- davemaoite (calcium metasilicate) in Pm-3m, ε_biax = -0.75% in the (001) plane: AM05 atomic volume 9.1 Å3/atom; vs experiment: unstrained CaSiO3 (P-1): volume = 13.36 Å³/atom (diffraction)